First-principles data

Pb2O3 (P21/c) by DD-r2SCANH with spin-orbit coupling → calculated band gap 2.3 eV
NaBiS2 (P2/c) by HSE06 with spin-orbit coupling → calculated band gap 0.8 eV; vs experiment: NaBiS2 (alloy, Fm-3m): band gap 1.4 eV (nanostructure, optical absorption)